First-principles data

high quartz (silica) by LAK → calculated smallest direct gap 6.226 eV; vs experimental value: SiO2 (P42/mnm): optical gap 8.75 eV (single crystal, 290 K, optical absorption threshold)
Ge2Sb2SeTe4 in Cm by HSE06@PBE → calculated smallest direct gap 0.581 eV; vs experimental value: Ge2Sb2SeTe4 (alloy, R-3m): band gap 0.59 eV (film, FTIR reflectance and ellipsometry)
zirconium diselenide in P-3m1 by rev-vdW-DF2 → calculated smallest direct gap 1.000 eV; vs experimental value: smallest direct gap 1.61 eV
AlInN2 in R-3m, [0001] axis strained uniaxially by +0.75% by HSE06@PBE → calculated smallest direct gap 3.653 eV; vs experimental value: Al0.5In0.5N (alloy, wurtzite, P63mc): optical gap 2.56 eV (film, sputtered on sapphire, degenerate n-type 10^20-10^21 cm-3, Burstein-Moss shifted)